Calculated properties

Hf2TaTiSi4 (space group Pm) was studied in SevenNet-0 (machine-learned potential), where its volume equals 16.2 Å³/atom.

Within SCAN, GeSiO4 (space group P321) (at 3 GPa) is found to have a volume of 15.5 Å³/atom.

PtPb4 (space group P4/nbm) (at 4.5 GPa) was studied in PBE, where its volume equals 26.7 Å³/atom. Experiment gives PtPb4 (P4/nbm) at ambient pressure a volume of 26.55 Å³/atom (diffraction).

Mn2STe (space group P3m1) was studied in r2SCAN (remark: not the ground state), where its magnetic moment equals 2.50 μB/atom.

MnCoPd3Pt3 (space group Pmm2) was studied in LDA, where its magnetic moment equals 0.95 μB/atom.

Within LDA, Sn4S5Se3 (space group Cm) (remark: doubtful: it includes the strain energy of another functional's geometry) is found to have a formation energy of -0.42 eV/atom.

osbornite (titanium nitride) was studied in PET-MAD-S 1.6 (machine-learned potential), where its longitudinal speed of sound in a polycrystal equals 9.208 km/s, its transverse speed of sound in a polycrystal equals 5.334 km/s and its elastic Debye temperature equals 831.1 K. Experimentally, TiN (Fm-3m) has a longitudinal speed of sound of 9.4 km/s (Brillouin scattering), a transverse speed of sound of 5.72 km/s (Brillouin scattering) and a Debye temperature of 636 K (B1, calorimetric, computed per mole of metal atoms only, low-temperature specific heat).

Within PBE, a sheet of NbSSe (+1% biaxial strain in its plane) is found to have a mean distance to the nearest neighbour of 2.533 Å, a height between the outermost atoms of 3.211 Å, a shortest distance from Nb to its first shell of neighbours of 2.484 Å and a longest distance from Nb to its first shell of neighbours of 2.631 Å.

A sheet of WTe2 was studied in PBEsol, where its mean distance to the nearest neighbour equals 2.708 Å, its height between the outermost atoms equals 3.620 Å, its lattice constant a equals 3.489 Å and its mean distance from the Te site to its 3 nearest neighbours equals 2.708 Å.

Within LDA, K4ZnP2 (space group C222_1) (+3% biaxial strain in the (001) plane) is found to have an electron effective mass of 0.24 m_e.

Within HSE06, InAlO3 (space group R3c) is found to have a calculated band gap of 4.10 eV.

Within PBE, PdCuAuSn (space group Pmm2) (-3.6% biaxial strain in the (100) plane) is found to have a volume of 16.5 Å³/atom.

Within r2SCAN, Ta6AlGeC4 (space group P-6m2) is found to have a volume of 13.1 Å³/atom.

Within r2SCAN, monoclinic tungsten(VI) oxide (space group P2_1/c) is found to have a shortest distance from W to another atom of 1.773 Å.

WSnSi (space group Cmcm) was studied in LDA (remark: doubtful), where its density of states within about 0.2 eV of the Fermi level equals 0.147 states/eV per atom.

Sn2ZnF6 (space group Immm) was studied in HSE06@PBE, where its calculated smallest direct gap equals 4.567 eV.

c-boron nitride was studied in LDA, where its Poisson's ratio (Hill average) equals 0.117, its Vickers hardness (empirical estimate) equals 61.19 GPa, its longitudinal speed of sound in a polycrystal equals 16.15 km/s, its transverse speed of sound in a polycrystal equals 10.63 km/s and its elastic Debye temperature equals 1935 K. When it is measured, the Poisson's ratio is 0.15 (cubic), the Vickers hardness is 63 GPa, the longitudinal speed of sound is 16420 m/s (zinc blende, average calculated from measured elastic moduli), the transverse speed of sound is 10780 m/s (zinc blende, average calculated from measured elastic moduli) and the Debye temperature is 1700 K (zincblende, derived from infrared spectrum, infrared spectroscopy).

Within PET-OMat-S (machine-learned potential), Nb6Co7 mu phase is found to have a volume of 13.8 Å³/atom.

Within PBE, CaBe2CS (space group P3m1) (+3.6% biaxial strain in the (0001) plane) is found to have a lowest optical phonon at the zone centre (negative if imaginary) of 163.9 cm⁻¹ and a mean electronic relative permittivity of 7.167.

Within PBEsol, Ca3S2Se (space group P-6m2) (remark: without LO-TO splitting) is found to have a highest zone-center phonon of 320 cm-1.

Within PBE, K2TaNbO6 (space group P4/mmm) is found to have a calculated band gap of 1.58 eV. In the lab, KTa0.5Nb0.5O3 (alloy) shows a band gap of 3.6 eV.

Within SevenNet-0 (machine-learned potential), strontium hydride (space group Fm-3m) is found to have a formation energy of -0.61 eV/atom. Measurements on SrH2 (Pnma) find a formation enthalpy of -180.3 kJ/mol (298 K, standard enthalpy quoted from the National Bureau of Standards tables).

rutile titanium dioxide (space group P4_2/mnm) was studied in GFN1-xTB (tight binding), where its volume equals 9.3 Å³/atom. In experiments on it, the volume is 10.40 Å³/atom (diffraction).

Within optB88-vdW, Mo3ReS8 (space group Pmm2) (+1% uniaxial strain along [010]) is found to have a density of states within about 0.4 eV of the Fermi level of 0.241 states/eV per atom.

Within PBE, CrVO4-type ferric vanadate is found to have a density of 3.831 g/cm³, a mean distance to the nearest neighbour of 1.765 Å, a lattice constant a of 5.672 Å, a lattice constant b of 8.378 Å, a lattice constant c of 6.230 Å and a mean distance from the V site to its 4 nearest neighbours of 1.735 Å. Measurements on it find a = 5.628, b = 8.272, c = 6.112 Å (on the paper's own axes). Measurements on FeVO4 (P-1) find a density of 3.6 g/cm³.

Within PBE, LaPt5 (space group P6/mmm) is found to have a volume of 19.0 Å³/atom. In the lab, it shows a volume of 18.42 Å³/atom (diffraction).

Within r2SCAN, LaGaSb2 (space group C222_1) (remark: doubtful) is found to have a density of states within about 0.2 eV of the Fermi level of 0.191 states/eV per atom.

Within MACE-MPA-0 (machine-learned potential), rutile-type zirconium dioxide is found to have an energy relative to the P21/c structure of 45.12 meV/atom.

HfZrTiN3 (space group Imm2) (-1.6% biaxial strain in the (001) plane) was studied in PET-MAD-S 1.6 (machine-learned potential), where its volume equals 11.0 Å³/atom.

TaWC2 (space group Pmm2) (+1% biaxial strain in the (001) plane) was studied in PBE, where its volume equals 11.2 Å³/atom.

Lu2F3Cl3 (space group P-6m2) was studied in PBEsol (remark: without LO-TO splitting), where its highest zone-center phonon equals 392 cm-1.

ZrNb2 (space group Fd-3m) was studied in WC, where its density of states within about 0.2 eV of the Fermi level equals 1.786 states/eV per atom.